Calculated properties

Task: estimate the HSE06+D3 result for Hf1 P2 Sr1 [R-3m].
Answer: calculated bandgap 0.00 eV

Task: estimate the DFT-r2SCAN result for Li4BN2(N3) [R-3m].
Answer: calculated bandgap 1.00 eV

Task: estimate the DFT-HSE06 result for Li2 Pb2 Te3 [R-3m].
Answer: calculated bandgap 1.71 eV

Task: estimate the DD-r2SCANH with spin-orbit coupling result for Cu3 O4 V1 [I-42m].
Answer: calculated bandgap 1.32 eV
Experiment gives it an optical gap of 1.17 eV (roughly, at an unstated temperature, by diffuse reflectance, on a powder).

Q: What does HSE06+D3 give for lautite (CuAsS) [Pnma]?
A: The calculated bandgap is 0.55 eV.

Q: What does rev-vdW-DF2 give for 2H-MoSeS?
A: The calculated bandgap is 0.76 eV.
As measured, MoSeS (P3m1) has a band gap of 1.96 eV (film, 1 layer, 13 K, scanning tunnelling spectroscopy).

Q: What does DFT-r2SCAN give for Os1 Sc1 Tc1 W1 [Pmma]?
A: The calculated bandgap is 0.00 eV.

Task: estimate the DFT-r2SCAN result for CsRbAu [Pnma].
Answer: calculated bandgap 0.00 eV

Task: estimate the DD-r2SCANH with spin-orbit coupling result for LuTeI [Pmmn].
Answer: calculated bandgap 2.22 eV

Task: estimate the DFT-r2SCAN result for Cs2 F5 Lu1 [Amm2].
Answer: calculated bandgap 6.58 eV

Task: estimate the r2SCAN+rVV10 result for CuNbSe2 [P63mc].
Answer: calculated bandgap 0.00 eV

Q: What does DFT-r2SCAN give for ZrNiPt2 [P4/mmm]?
A: The calculated bandgap is 0.00 eV.

Q: What does DD-r2SCANH with spin-orbit coupling give for RbC2O2 [C2/m]?
A: The calculated bandgap is 6.20 eV.

Q: What does DFT-HSE06 give for Ba3 O1 Si1 [R-3c]?
A: The calculated bandgap is 0.45 eV.
Measurements on Ba3 O1 Si1 (orthorhombic inverse perovskite, Pnma) find a band gap of 0.62 eV (ceramic, 300 K, diffuse reflectance).

Task: estimate the DFT-HSE06 result for Be1 Mg1 Se2 [I-42d].
Answer: calculated bandgap 3.62 eV

Q: What does DFT-HSE06 give for Br4 Hg2 O5 Sb4 [C2/c]?
A: The calculated bandgap is 3.10 eV.

Task: estimate the r2SCAN+rVV10 result for KSi2BO6 [I41/a].
Answer: calculated bandgap 5.90 eV

Q: What does DFT-r2SCAN give for KNi3In5 [P6/mmm]?
A: The calculated bandgap is 0.00 eV.

Q: What does DFT-r2SCAN give for Pb1 S1 [P4/m]?
A: The calculated bandgap is 0.46 eV.
In experiments on Pb1 S1 (cubic, Fm-3m), the band gap is 0.41 eV (298 K).

Task: estimate the DFT-r2SCAN result for Cu1 K1 S3 Ti1 [Cmcm].
Answer: calculated bandgap 0.00 eV

Task: estimate the DFT-HSE06 result for Ag1 Na1 Nb2 O6 [Pmc2_1].
Answer: calculated bandgap 3.28 eV

Task: estimate the DD-r2SCANH with spin-orbit coupling result for Ga2 O6 Sc1 Tl1 [Cm].
Answer: calculated bandgap 3.95 eV

Q: What does DFT-HSE06 give for As4 Cs1 F13 [I-4]?
A: The calculated bandgap is 6.86 eV.

Task: estimate the DFT-HSE06 result for Ca4 Ge1 N4 [P2_1/c].
Answer: calculated bandgap 2.46 eV

Task: estimate the DFT-HSE06 result for As4 Na7 Ta1 [P-43m].
Answer: calculated bandgap 1.65 eV

Task: estimate the DFT-HSE06 result for B1 Cu1 Se2 [P-4m2].
Answer: calculated bandgap 1.35 eV

Q: What does DFT-r2SCAN give for F1 I1 Sn1 [Ama2]?
A: The calculated bandgap is 2.47 eV.

Task: estimate the DFT-HSE06 result for Bi1 I1 O1 [Pnma].
Answer: calculated bandgap 2.82 eV
Experimentally, Bi1 I1 O1 (matlockite (PbFCl type), P4/nmm) has a band gap of 1.89 eV (single crystal, indirect).

Q: What does DFT-r2SCAN give for H1 Rb1 S1 [P4/nmm]?
A: The calculated bandgap is 3.38 eV.

Task: estimate the DFT-PBEsol result for Be1 O4 Pb1 Si1 [Cc].
Answer: calculated bandgap 4.00 eV

Q: What does HSE06 with spin-orbit coupling give for In3 Se4 Ta1 [I-43m]?
A: The calculated bandgap is 2.14 eV.

Task: estimate the DFT-HSE06 result for Zn2GaTaN4 [I-42m].
Answer: calculated bandgap 3.49 eV